At the PBEsol level, ordered Cd$_{0.5}$Zn$_{0.5}$S in P6$_{3}$mc ((10$\bar{1}$0) plane strained biaxially by +2%) (remark: without LO-TO splitting) shows a maximum zone-center phonon frequency (no LO-TO splitting) of 327 cm-1.
According to SevenNet-l3i5 (machine-learned potential), AgMn in Pm$\bar{3}$m (remark: not the ground state; without LO-TO splitting) has a maximum zone-center phonon frequency (no LO-TO splitting) of 161 cm-1.
At the PET-OMat-S (machine-learned potential) level, a sheet of GaS (+1.2% biaxial strain in its plane) (remark: without LO-TO splitting) shows a maximum zone-center phonon frequency (no LO-TO splitting) of 337 cm-1.
At the EAM (force field) level, CoCuNi in P3m1 (remark: without LO-TO splitting) shows a maximum zone-center phonon frequency (no LO-TO splitting) of 271 cm-1.
At the PBE level, IrV$_{3}$ in Pm$\bar{3}$n (in the Ti$_{3}$Ir lattice) (remark: without LO-TO splitting) shows a maximum zone-center phonon frequency (no LO-TO splitting) of 253 cm-1.
At the LAK level, YNbO$_{4}$ (yttrium niobate) in Cmmm (remark: without LO-TO splitting) shows a maximum zone-center phonon frequency (no LO-TO splitting) of 784 cm-1. When YNbO4 (M fergusonite (monoclinic), C2/c) is measured, the highest zone-centre phonon is 815 cm⁻¹ (powder, Raman-active modes only, Raman spectroscopy).
According to optB88-vdW, SnMoSe4 in P-6m2 (remark: without LO-TO splitting) has a maximum zone-center phonon frequency (no LO-TO splitting) of 295 cm-1.
According to SevenNet-l3i5 (machine-learned potential), Ag$_{2}$Cl$_{3}$K in Immm (remark: without LO-TO splitting) has a maximum zone-center phonon frequency (no LO-TO splitting) of 181 cm-1.
At the PBE level, BP (boron phosphide) in R$\bar{3}$m (remark: without LO-TO splitting) shows a maximum zone-center phonon frequency (no LO-TO splitting) of 830 cm-1. In experiments on BP (zinc blende, F-43m), the highest zone-centre phonon is 794 cm⁻¹ (300 K, Raman scattering).
According to PBE, CuPtSb in F-43m (remark: without LO-TO splitting) has a maximum zone-center phonon frequency (no LO-TO splitting) of 165 cm-1.
At the PBEsol+D3(BJ) level, HgCd3S2Se2 in Pmm2 (remark: without LO-TO splitting) shows a maximum zone-center phonon frequency (no LO-TO splitting) of 291 cm-1.
At the PBEsol+D3 level, ordered GaTe$_{0.5}$Se$_{0.5}$ in R3m ((0001) plane strained biaxially by -1.5%) (remark: without LO-TO splitting) shows a maximum zone-center phonon frequency (no LO-TO splitting) of 310 cm-1.
According to r2SCAN, SiO$_{2}$ (silicon dioxide) in P3$_{1}$21 ((0001) plane strained biaxially by +3.6%) (remark: without LO-TO splitting) has a maximum zone-center phonon frequency (no LO-TO splitting) of 1171 cm-1. Measurements on unstrained SiO2 (P3221) find a highest zone-centre phonon of 1157 cm⁻¹ (1.5 K, infrared reflectivity fit).
According to MACE-MPA-0 (machine-learned potential), Ba$_{2}$O$_{5}$SSn$_{2}$ in Pmmm (remark: without LO-TO splitting) has a maximum zone-center phonon frequency (no LO-TO splitting) of 555 cm-1.
According to r2SCAN, GaO$_{3}$Sc in R3c (remark: without LO-TO splitting) has a maximum zone-center phonon frequency (no LO-TO splitting) of 664 cm-1.
According to PET-OMAD-S (machine-learned potential), N$_{3}$NbTaV in P3m1 (remark: without LO-TO splitting) has a maximum zone-center phonon frequency (no LO-TO splitting) of 628 cm-1.
According to PBE, ordered In$_{0.5}$Ga$_{0.5}$P$_{0.5}$As$_{0.5}$ in P3m1 (uniaxial strain ε = -3% along [0001]) (remark: without LO-TO splitting) has a maximum zone-center phonon frequency (no LO-TO splitting) of 339 cm-1.
At the GFN1-xTB (tight binding) level, SiGe in R-3m (+2% uniaxial strain along [11-20]) (remark: without LO-TO splitting) shows a maximum zone-center phonon frequency (no LO-TO splitting) of 427 cm-1. Experiment gives Si0.5Ge0.5 (diamond-type random alloy, Fd-3m) a highest zone-centre phonon of 490 cm⁻¹ (film, 300 K, Raman scattering).
According to PET-MAD-S 1.6 (machine-learned potential), ordered Ga$_{0.25}$Al$_{0.75}$As in Amm2 (remark: without LO-TO splitting) has a maximum zone-center phonon frequency (no LO-TO splitting) of 379 cm-1.
According to MACE-MPA-0 (machine-learned potential), ScSbSe3 in Immm (remark: doubtful: it relaxed to a cell whose proportions differ from the given one's by over 8%; without LO-TO splitting) has a maximum zone-center phonon frequency (no LO-TO splitting) of 206 cm-1.
At the PBEsol level, ordered Hf$_{0.25}$Zr$_{0.75}$O$_{2}$ in P$\bar{4}$2m (remark: without LO-TO splitting) shows a maximum zone-center phonon frequency (no LO-TO splitting) of 707 cm-1.
According to PBEsol, ordered Sn$_{0.3}$Si$_{0.7}$ in R3m (remark: without LO-TO splitting) has a maximum zone-center phonon frequency (no LO-TO splitting) of 470 cm-1.
According to SevenNet-l3i5 (machine-learned potential), CNbSiTi in R3m (remark: without LO-TO splitting) has a maximum zone-center phonon frequency (no LO-TO splitting) of 538 cm-1.
At the SevenNet-l3i5 (machine-learned potential) level, ordered W$_{0.5}$Mo$_{0.5}$N in Pmm2 (uniaxial strain ε = +0.75% along [010]) (remark: without LO-TO splitting) shows a maximum zone-center phonon frequency (no LO-TO splitting) of 522 cm-1.
According to LDA, CaO$_{6}$PbSn$_{2}$ in P4/mmm (remark: without LO-TO splitting) has a maximum zone-center phonon frequency (no LO-TO splitting) of 810 cm-1.
According to PBEsol, AgCl$_{2}$Rb in P$\bar{3}$m1 (remark: without LO-TO splitting) has a maximum zone-center phonon frequency (no LO-TO splitting) of 184 cm-1.
At the EAM (force field) level, AlCuNiW in P4mm (remark: doubtful: it relaxed to a cell whose proportions differ from the given one's by over 8%; without LO-TO splitting) shows a maximum zone-center phonon frequency (no LO-TO splitting) of 276 cm-1.
According to SevenNet-0+D3(BJ) (machine-learned potential), O$_{9}$Pb$_{3}$SnTi$_{2}$ in Cmmm (remark: without LO-TO splitting) has a maximum zone-center phonon frequency (no LO-TO splitting) of 762 cm-1.
At the PBE level, cubic indium(III) nitride (uniaxial strain ε = +1% along [111]) (remark: without LO-TO splitting) shows a maximum zone-center phonon frequency (no LO-TO splitting) of 434 cm-1. As measured, InN (F-43m) has a highest zone-centre phonon of 457 cm⁻¹ (film, Raman scattering).
According to PET-OMat-S (machine-learned potential), C$_{3}$Hf$_{2}$NZr$_{2}$ in R$\bar{3}$m (remark: without LO-TO splitting) has a maximum zone-center phonon frequency (no LO-TO splitting) of 667 cm-1.
At the MACE-MPA-0 (machine-learned potential) level, Na$_{2}$Pt in P6$_{3}$/mmc ((10$\bar{1}$0) plane strained biaxially by +1.5%) (remark: without LO-TO splitting) shows a maximum zone-center phonon frequency (no LO-TO splitting) of 212 cm-1.
According to r2SCAN, AgCs$_{2}$F$_{6}$Y in Fm$\bar{3}$m ((110) plane strained biaxially by +4.5%) (remark: without LO-TO splitting) has a maximum zone-center phonon frequency (no LO-TO splitting) of 476 cm-1.